First-principles data

Calculations on Mg2CoO3 (P-3m1) with HSE06 hybrid DFT yield a net magnetization of 0.50 μB/atom. Calculations on CrCdAlF6 (P312) with r²SCAN+rVV10 (remark: doubtful: it relaxed to a cell whose proportions differ from the given one's by over 8%) yield a net magnetization of 0.33 μB/atom. Calculations on Mg3NiO4 (Pm-3m) (+3% uniaxial strain along [110], other dimensions held) with DD-RSH-CAM yield a net magnetization of 0.00 μB/atom. Calculations on Fe3Ir3CrV (P-6m2, #187) with optB88-vdW (remark: doubtful) yield a net magnetization of 0.42 μB/atom. With r2SCAN meta-GGA, we obtain for IrMn (Pmma, #51) a net magnetization of 0.00 μB/atom. With r²SCAN+SOC, we obtain for Mn2NbHf (P4/mmm, #123) a net magnetization of 0.14 μB/atom. Calculations on Mn5Sn (Cmmm) with DFT (PBEsol) yield a net magnetization of 0.51 μB/atom. With PBEsol+SOC, we obtain for Zn2NiCo (P4/mmm, #123) a net magnetization of 0.24 μB/atom. Calculations on Pd5FeCo2 (I4/mmm, #139) with HSEsol yield a net magnetization of 1.18 μB/atom. Calculations on Ni2Ca3O5 (Immm, #71) with DFT (PBEsol) yield a net magnetization of 0.06 μB/atom. With HSE06 hybrid DFT, we obtain for InFeF6 (P-1) a net magnetization of 0.00 μB/atom. Calculations on WFe3V4 (Im-3m, #229) with PBEsol+SOC yield a net magnetization of 0.23 μB/atom. With r²SCAN+rVV10, we obtain for Nb2MoCo (P4/mmm) (+3.6% uniaxial strain along [001]) a net magnetization of 0.34 μB/atom. Calculations on CuMoFr2I6 (Fm-3m, #225) (at 1 GPa) with DFT (PBEsol) (remark: not the ground state) yield a net magnetization of 0.30 μB/atom. Calculations on Ni2PtCoFe2 (P4mm, #99) (-2.4% biaxial strain in the (110) plane) with r²SCAN+rVV10 yield a net magnetization of 1.60 μB/atom. Calculations on Al2Mn (P6/mmm, #191) with PBEsol+SOC (remark: not the ground state) yield a net magnetization of 0.71 μB/atom. With PBEsol+SOC, we obtain for VHf2S2Se4 (P3m1, #156) a net magnetization of 0.12 μB/atom. Calculations on SnRh2Cr (I4/mmm, #139) with HSE06 hybrid DFT yield a net magnetization of 0.00 μB/atom. Calculations on vanadium(IV) sulfide (VS2) (P63/mmc, #194) with r²SCAN+D3(BJ)+SOC yield a net magnetization of 0.31 μB/atom. With HSE06 hybrid DFT, we obtain for inverse Heusler Mn2FeAl (F-43m) a net magnetization of 2.81 μB/atom. Calculations on Ga2CuIr2VTi2 (P-4m2, #115) with r2SCAN meta-GGA yield a net magnetization of 0.26 μB/atom. Calculations on BiNiRbF6 (P3, #143) with PBEsol0 yield a net magnetization of 0.22 μB/atom. Calculations on Ni5Mn (Cmmm, #65) with DFT (PBEsol) yield a net magnetization of 0.99 μB/atom. Calculations on InGeCrF6 (P3) (+1.5% uniaxial strain along [11-20], other dimensions held) with HSE06 hybrid DFT yield a net magnetization of 0.33 μB/atom. With rVV10, we obtain for AgNi3Co2 (P4/mmm, #123) (+1.5% biaxial strain in the (001) plane, other dimensions held) a net magnetization of 0.88 μB/atom. Calculations on Heusler Co2MnGa (Fm-3m) with N12 yield a net magnetization of 1.01 μB/atom. Measurements on it find a saturation moment per atom of 1.012 μB (L21 full Heusler (Cu2MnAl type), magnetometry). Calculations on TbNaO2 (I41/amd, #141) (+1% biaxial strain in the (001) plane, other dimensions held) with PBEsol+SOC yield a net magnetization of 1.48 μB/atom. Calculations on MnCo2In3 (Cmmm) with HSE06 hybrid DFT (remark: doubtful: the cell isn't fully relaxed) yield a net magnetization of 1.14 μB/atom. With DFT (PBEsol), we obtain for ZnPd3Fe2 (P4/mmm, #123) a net magnetization of 1.11 μB/atom. Calculations on CoPd2Cs2S4 (Fmmm, #69) with r²SCAN+rVV10 yield a net magnetization of 0.11 μB/atom. Calculations on full-Heusler SnCo2Mn (-1.5% uniaxial strain along [110]) with r²SCAN+rVV10 yield a net magnetization of 1.29 μB/atom. When unstrained SnCo2Mn (Fm-3m) is measured, the saturation moment per atom is 1.27 μB. Calculations on Ni2PdFeB2 (Fmm2, #42) with HSE06 hybrid DFT (remark: not the ground state) yield a net magnetization of 0.55 μB/atom.